AlAgO2 (space group #166)
functional: CHGNet 0.3.0 (machine-learned potential)
average volume per atom: 10.9 Å³/atom
expt.: AlAgO2 (P63/mmc): volume = 11.09 Å³/atom (diffraction)

ZrPbO2Se (space group #123), at 6 GPa
functional: DFT (PBE)
hole effective mass (harmonic mean over directions): 0.177 m_e

WMoS4, isolated sheet
functional: hybrid DFT (HSE06)
ionization potential (IP): 6.21 eV

CuPt-ordered InAlP2 (space group R3m)
functional: DFT (LDA)
E_f: -0.38 eV atom⁻¹

Cu2InAlO4 (space group P-3m1)
functional: SevenNet-l3i5+D3(BJ) (machine-learned potential)
C44: 25.17 GPa
Hill-averaged Poisson ratio: 0.355
longitudinal wave speed cL in a polycrystal: 6.088 km/s
aggregate shear-wave velocity VS: 2.888 km/s
Debye temperature derived from elastic moduli: 424.2 K

Al3In2CuO8 (space group #8), under biaxial strain of +0.8% in the (001) plane
functional: DFT (LDA)
near-Fermi-level density of states (DOS, window half-width ≈ 0.4 eV): 0.112 states/eV per atom
maximum atom-resolved spin moment: 0.065 μ_B

CoMnV2 (space group #123)
functional: DFT (LDA)
near-Fermi-level density of states (DOS, window half-width ≈ 0.2 eV): 1.230 states/eV per atom
mean carrier speed at the Fermi energy: 2.223 10⁵ m/s
DOS spin polarization near EF: 11.72 %
maximum atom-resolved spin moment: 0.703 μ_B

Ru2NbTi (space group #123)
functional: DFT (PBE)
near-Fermi-level density of states (DOS, window half-width ≈ 0.2 eV): 0.749 states/eV per atom
mean carrier speed at the Fermi energy: 3.535 10⁵ m/s